Task: estimate the SevenNet-0 (machine-learned potential) result for YAl2Si2 (P-3m1) (at 4 GPa) (remark: without LO-TO splitting).
Answer: maximum zone-center phonon frequency (no LO-TO splitting) 366 cm-1

Q: What does revPBE give for PtNiSi (P63/mmc) (remark: without LO-TO splitting)?
A: The maximum zone-center phonon frequency (no LO-TO splitting) is 349 cm-1.

Measurements on unstrained CoSi (B20 cubic, P213) find a highest zone-centre phonon of 423.4 cm⁻¹ (single crystal, 40 K, inelastic neutron scattering).
Q: What does GFN1-xTB (tight binding) give for FeSi-type cobalt monosilicide (+2% uniaxial strain along [001], other dimensions held) (remark: without LO-TO splitting)?
A: The maximum zone-center phonon frequency (no LO-TO splitting) is 397 cm-1.

Task: estimate the CHGNet 0.3.0 (machine-learned potential) result for Ge3Si5 (Amm2, #38) (remark: without LO-TO splitting).
Answer: maximum zone-center phonon frequency (no LO-TO splitting) 341 cm-1

Task: estimate the PBE result for Al5P3As2 (R3m, #160) (+2% uniaxial strain along [0001]) (remark: without LO-TO splitting).
Answer: maximum zone-center phonon frequency (no LO-TO splitting) 436 cm-1

Q: What does PET-OMat-S (machine-learned potential) give for IrCoCuAl (F-43m) (remark: without LO-TO splitting)?
A: The maximum zone-center phonon frequency (no LO-TO splitting) is 318 cm-1.

Task: estimate the PET-OMat-S (machine-learned potential) result for In3B5N8 (C2, #5) (remark: without LO-TO splitting).
Answer: maximum zone-center phonon frequency (no LO-TO splitting) 1219 cm-1

Q: What does LDA give for SnSi7 (Pmm2) (remark: without LO-TO splitting)?
A: The maximum zone-center phonon frequency (no LO-TO splitting) is 507 cm-1.

Experiment gives unstrained Ge (4-layer polytype, P63/mmc) a highest zone-centre phonon of 299 cm⁻¹ (powder, Raman).
Q: What does GFN1-xTB (tight binding) give for 2H-germanium (-3% biaxial strain in the (0001) plane, other dimensions held) (remark: without LO-TO splitting)?
A: The maximum zone-center phonon frequency (no LO-TO splitting) is 263 cm-1.

Task: estimate the MACE-MPA-0+D3(BJ) (machine-learned potential) result for Cu4PbBaO4 (I-4m2, #119) (remark: without LO-TO splitting).
Answer: maximum zone-center phonon frequency (no LO-TO splitting) 577 cm-1

Q: What does PBE give for FeCl2 (P42/mnm) (remark: not the ground state; without LO-TO splitting)?
A: The maximum zone-center phonon frequency (no LO-TO splitting) is 275 cm-1.

Q: What does PET-OMat-S (machine-learned potential) give for Al3Rh (P4/mmm, #123) (remark: without LO-TO splitting)?
A: The maximum zone-center phonon frequency (no LO-TO splitting) is 302 cm-1.

Q: What does PBEsol give for λ-lanthanum orthoborate (at 3 GPa) (remark: without LO-TO splitting)?
A: The maximum zone-center phonon frequency (no LO-TO splitting) is 1373 cm-1.

Task: estimate the LDA result for a free-standing 2D crystal of stannous selenide (+4.8% biaxial strain in its plane) (remark: without LO-TO splitting).
Answer: maximum zone-center phonon frequency (no LO-TO splitting) 211 cm-1

Q: What does MACE-MPA-0 (machine-learned potential) give for Ga2Zn3Ag3 (P-6m2, #187) (remark: without LO-TO splitting)?
A: The maximum zone-center phonon frequency (no LO-TO splitting) is 162 cm-1.

Task: estimate the SevenNet-0 (machine-learned potential) result for Nb3VO8 (Cmmm) (remark: not the ground state; without LO-TO splitting).
Answer: maximum zone-center phonon frequency (no LO-TO splitting) 630 cm-1

Q: What does GFN1-xTB (tight binding) give for Al3P2As (P3m1, #156) (remark: without LO-TO splitting)?
A: The maximum zone-center phonon frequency (no LO-TO splitting) is 414 cm-1.

Task: estimate the r2SCAN result for Fe2Mn (P-3m1, #164) (-1.5% biaxial strain in the (0001) plane) (remark: without LO-TO splitting).
Answer: maximum zone-center phonon frequency (no LO-TO splitting) 296 cm-1

Task: estimate the PBE result for YScIn2N4 (Pmmm) (remark: without LO-TO splitting).
Answer: maximum zone-center phonon frequency (no LO-TO splitting) 534 cm-1

Q: What does EAM (force field) give for CsCl-type AuMg (-1.5% biaxial strain in the (111) plane) (remark: without LO-TO splitting)?
A: The maximum zone-center phonon frequency (no LO-TO splitting) is 276 cm-1.

Experimentally, unstrained NaF (Fm-3m) has a highest zone-centre phonon of 250.5 cm⁻¹.
Q: What does vdW-DF-cx give for B1 sodium fluoride (-2% uniaxial strain along [110]) (remark: without LO-TO splitting)?
A: The maximum zone-center phonon frequency (no LO-TO splitting) is 240 cm-1.

Q: What does PET-OMat-S (machine-learned potential) give for a free-standing 2D crystal of SnHfSe4 (remark: without LO-TO splitting)?
A: The maximum zone-center phonon frequency (no LO-TO splitting) is 233 cm-1.

Task: estimate the SevenNet-l3i5 (machine-learned potential) result for Ge3C2Si (P63/mmc) (remark: without LO-TO splitting).
Answer: maximum zone-center phonon frequency (no LO-TO splitting) 307 cm-1

Q: What does PBEsol give for Na2HCl (R-3m) (remark: without LO-TO splitting)?
A: The maximum zone-center phonon frequency (no LO-TO splitting) is 656 cm-1.